We ran PBE on CHf4N3 [No. 47] (-2.4% strain applied along the [001] axis) and found that its unit-cell edge length a is 3.264 Å, its b-axis lattice constant is 4.561 Å, its cell length c is 6.308 Å, its density ρ is 13.58 g/cm³, its mean NN distance is 2.260 Å and its smallest first-neighbour distance of hafnium is 2.253 Å.
When O5Ta2 [No. 59] (-1.5% strain applied along the [001] axis) is calculated with PBEsol, the unit-cell edge length a is 3.853 Å, the b-axis lattice constant is 13.02 Å, the cell length c is 3.809 Å, the density ρ is 7.680 g/cm³, the mean NN distance is 1.929 Å and the smallest first-neighbour distance of tantalum is 1.905 Å. Experimentally, unstrained O5Ta2 (phase not stated) has a density of 8.2 g/cm³ (printed as specific gravity).
When OSTi [No. 65] is calculated with PBE, the unit-cell edge length a is 6.634 Å, the b-axis lattice constant is 8.604 Å, the cell length c is 3.046 Å, the density ρ is 3.665 g/cm³ and the mean NN distance is 2.117 Å.
We ran PBEsol on Al2GaInN4 [No. 6] (+1.5% strain applied along the [100] axis) and found that its unit-cell edge length a is 5.332 Å, its b-axis lattice constant is 3.210 Å, its cell length c is 5.596 Å, its density ρ is 5.107 g/cm³, its mean NN distance is 1.934 Å and its smallest first-neighbour distance of nitrogen is 1.874 Å.
When MoS8TaW2 [No. 187] is calculated with PBE+D3(BJ), the unit-cell edge length a is 3.190 Å, the cell length c is 24.09 Å, the density ρ is 7.049 g/cm³ and the mean NN distance is 2.420 Å.
We ran PBE on GaLuSn [No. 74] (under 1.5 GPa pressure) and found that its unit-cell edge length a is 5.254 Å, its b-axis lattice constant is 6.585 Å, its cell length c is 7.876 Å, its density ρ is 8.857 g/cm³, its mean NN distance is 2.875 Å and its smallest first-neighbour distance of tin is 2.883 Å.
We ran PBEsol on In4Te2SeS [Fmm2] (-1% biaxial strain in the (010) plane) and found that its unit-cell edge length a is 6.812 Å, its b-axis lattice constant is 11.46 Å, its cell length c is 11.38 Å, its density ρ is 6.175 g/cm³, its mean NN distance is 2.811 Å and its smallest first-neighbour distance of selenium is 2.633 Å.
When Co2RuSi6 [No. 71] (under 5 GPa pressure) is calculated with PBEsol, the unit-cell edge length a is 3.746 Å, the b-axis lattice constant is 5.558 Å, the cell length c is 11.17 Å, the density ρ is 5.534 g/cm³, the mean NN distance is 2.301 Å and the smallest first-neighbour distance of ruthenium is 2.408 Å.
We ran PBEsol on Li2TaNbO6 [R3] (-1.5% uniaxial strain along [0001]) and found that its unit-cell edge length a is 5.160 Å, its cell length c is 13.59 Å, its density ρ is 6.101 g/cm³, its mean NN distance is 1.932 Å, its smallest first-neighbour distance of niobium is 1.900 Å and its longest Nb bond length in the first coordination shell is 2.074 Å.
We ran r²SCAN on Co6Ge6Mg [No. 191] (+1.2% strain applied along the [11-20] axis) and found that its unit-cell edge length a is 5.021 Å, its cell length c is 7.595 Å, its density ρ is 8.087 g/cm³, its mean NN distance is 2.415 Å, its smallest first-neighbour distance of magnesium is 2.561 Å and its longest Mg bond length in the first coordination shell is 3.174 Å. In experiments on unstrained Co6Ge6Mg (P6/mmm), a = 5.071, c = 7.745 Å (diffraction).
When In3AlGaAs5 [Cm] is calculated with PBEsol, the unit-cell edge length a is 21.71 Å, the b-axis lattice constant is 4.181 Å, the cell length c is 5.919 Å, the density ρ is 5.240 g/cm³, the mean NN distance is 2.509 Å and the conventional unit-cell parameter β is 105.8 °.
When AlCo8Ta3 [No. 12] is calculated with PBE, the unit-cell edge length a is 8.810 Å, the b-axis lattice constant is 5.344 Å, the cell length c is 6.790 Å, the density ρ is 11.70 g/cm³, the mean NN distance is 2.481 Å and the conventional unit-cell parameter β is 112.4 °.